First-principles data

1. mu-Ta7Co6, under 3 GPa pressure: r²SCAN volume 13.9 Å^3/atom
2. SnPt2SSe5 (space group P3m1): LDA (remark: doubtful: it relaxed to a cell whose proportions differ from the given one's by over 8%) volume 20.5 Å^3/atom
3. NaBrF2 (space group R-3m): SOGGA volume 18.2 Å^3/atom
4. SnHfMoSe6 (space group P3m1): r2SCAN+rVV10 volume 23.9 Å^3/atom
5. VCoSi (space group Pnma): GGA-PBEsol volume 11.7 Å^3/atom; vs observed: volume = 12.23 Å³/atom (293 K, diffraction)
6. MoCo4Pt (space group F-43m): EAM (force field) volume 12.6 Å^3/atom
7. Nb4V (space group I4/m): GGA-PBEsol volume 16.6 Å^3/atom
8. Co2NiCu2 (space group C2/m), +1% [010] uniaxial strain: EAM (force field) volume 11.4 Å^3/atom
9. PbZrO3 (space group R-3c): r²SCAN volume 14.2 Å^3/atom; vs observed: PbZrO3 (Pbam): volume = 14.25 Å³/atom (300 K, diffraction)
10. Cu2AlBS4 (space group P1): SevenNet-0 (machine-learned potential) volume 16.4 Å^3/atom
11. GdOH (space group R-3m), +1.5% biaxial strain in the (0001) plane: r²SCAN volume 13.5 Å^3/atom
12. C2H9N11O8 (space group C2/c), under 1.5 GPa pressure: HSE06+D3(BJ) volume 8.7 Å^3/atom; vs observed: C2H9N11O8 (C2/c) at ambient pressure: volume = 9.38 Å³/atom (250 K, diffraction)
13. HfSnPtSe6 (space group R3): rev-vdW-DF2 volume 24.7 Å^3/atom
14. NO2 (space group P-1): rVV10 volume 13.0 Å^3/atom; vs observed: NO2 (P21/c): volume = 13.54 Å³/atom (228 K, diffraction)
15. NbRu3 (space group P6_3/mmc): HISS+SOC volume 14.1 Å^3/atom
16. TaAg2Al2Ge (space group I4/mmm): r²SCAN volume 16.9 Å^3/atom